DFT results

At the PBE0 level, cotunnite-type CaH2 in Pnma shows a calculated band gap of 4.77 eV.
Measurements on Nb2NiO6 (Pbcn) find a = 14.032, b = 5.687, c = 5.033 Å (diffraction, on the paper's own axes). According to HSE06+D3, columbite-type Nb2NiO6 (remark: D3 may have made this false) has an a-axis lattice constant of 13.970 Å, a unit cell dimension b of 5.642 Å and a lattice constant c of 4.979 Å.